Calculated properties

With SevenNet-0 (machine-learned potential), we obtain for TlBiSTe in R3m an atomic volume of 32.3 Å³/atom. Calculations on W3MoSi8 in Cmmm (biaxially strained by +1.2% in the (010) plane) with r2SCAN yield an atomic volume of 13.7 Å³/atom. With HSE06, we obtain for Hf2Si in P-62m an atomic volume of 19.0 Å³/atom. Calculations on Cu4In2Al2S6TeSe in P1 with PBEsol yield an atomic volume of 20.7 Å³/atom. Calculations on TiGa2 in Cmmm (-1.2% uniaxial strain along [010]) with CHGNet 0.3.0 (machine-learned potential) yield an atomic volume of 15.9 Å³/atom. Calculations on carbon tetrafluoride phase II (under 8 GPa) with HSE06+D3 yield an atomic volume of 9.5 Å³/atom. Experiment gives CF4 (C2/c) at ambient pressure a volume of 13.32 Å³/atom (diffraction). With PBEsol, we obtain for Ge6Se5Te in C2/m ([100] axis strained uniaxially by +3%) an atomic volume of 22.4 Å³/atom. Calculations on zinc-blende gallium nitride with PBEsol yield an atomic volume of 11.4 Å³/atom. Experimentally, GaN (P63mc) has a volume of 11.52 Å³/atom (diffraction). Calculations on C4H12Br4CuN2 in C2/c (at 6 GPa) with SevenNet-0+D3(BJ) (machine-learned potential) (remark: doubtful: it relaxed to a cell whose proportions differ from the given one's by over 8%) yield an atomic volume of 9.6 Å³/atom. Calculations on BiCrCl6 in C2 with r2SCAN+rVV10 yield an atomic volume of 26.6 Å³/atom. With MACE-MPA-0 (machine-learned potential), we obtain for TiTa2Si2 in P4/mbm an atomic volume of 15.2 Å³/atom. With GAM, we obtain for Co4CuSe8 in F-43m (biaxially strained by -0.5% in the (111) plane) an atomic volume of 20.2 Å³/atom. With rev-vdW-DF2, we obtain for TaPtS2Se2 in Cm an atomic volume of 20.6 Å³/atom. Calculations on Cd2Mg4Se3Te3 in P3m1 with PET-OMat-S (machine-learned potential) yield an atomic volume of 31.4 Å³/atom. With BEEF-vdW, we obtain for Ag4B4TeSSe6 in P1 an atomic volume of 19.9 Å³/atom. Calculations on Mn5In in Cmmm with PET-OMat-S (machine-learned potential) yield an atomic volume of 13.0 Å³/atom.